Calculated properties

1. Cd₃HgSe₆Zn₂ (P3m1): DFT (PBE) (remark: doubtful) computed largest gap near E_F 0.325 eV
2. C₂SiTi (P6₃mc), Hf dopant on a Ti site (Hf(Ti)), 1 in 8: HSE03 computed largest gap near E_F 1.713 eV, computed ε(lowest unoccupied) − ε(highest occupied) 1.713 eV
3. La₂PbS₄ (I4̄2d), Au dopant on a Pb site (Au(Pb)), 1 in 4: DFT (PBE) computed largest gap near E_F 1.524 eV, computed ε(lowest unoccupied) − ε(highest occupied) 0.000 eV
4. CdInAlO4 (R3m): WC computed largest gap near E_F 0.787 eV, computed ε(lowest unoccupied) − ε(highest occupied) 0.787 eV
5. ordered Ge₂.₅Si₀.₅N₄ (R3̄m): DFT (PBE) computed largest gap near E_F 2.095 eV, computed ε(lowest unoccupied) − ε(highest occupied) 2.095 eV
6. ordered AlSb₀.₅As₀.₅ (P4̄m2): HSE06@PBE computed largest gap near E_F 1.296 eV, computed ε(lowest unoccupied) − ε(highest occupied) 1.296 eV
7. ordered Li₀.₅Na₀.₅AgO (C2/c), Pb dopant on a Li site (Pb(Li)), 1 in 4: PBE+rVV10L computed largest gap near E_F 1.194 eV, computed ε(lowest unoccupied) − ε(highest occupied) 0.000 eV
8. MgCd2Te3 (P3m1), As substituting for Te (next to 4 Cd), 1 in 12: HSE06 hybrid DFT (remark: doubtful) computed largest gap near E_F 1.579 eV
9. LiCuBr2 (Pmn21), Cd substituting for Cu, 25% Cd: DFT (PBEsol) (remark: doubtful) computed largest gap near E_F 0.528 eV
10. ordered Sn₀.₅Ge₀.₂₅Si₀.₂₅ (P4̄m2): HSE06 hybrid DFT computed largest gap near E_F 0.776 eV, computed ε(lowest unoccupied) − ε(highest occupied) 0.776 eV
11. ordered Ga₀.₅Al₁.₅O₃ (R3): LAK computed largest gap near E_F 5.992 eV, computed ε(lowest unoccupied) − ε(highest occupied) 5.992 eV; vs experiment: Ga0.5Al1.5O3 (alloy, R-3c): band gap 7.88 eV (film, XPS energy-loss onset)
12. MgZnO2 (R-3m), neutral O vacancy, 28-atom cell: HSE06@PBE computed largest gap near E_F 3.370 eV, computed ε(lowest unoccupied) − ε(highest occupied) 3.370 eV; vs experiment: Mg0.5Zn0.5O (alloy): band gap 4.5 eV (film)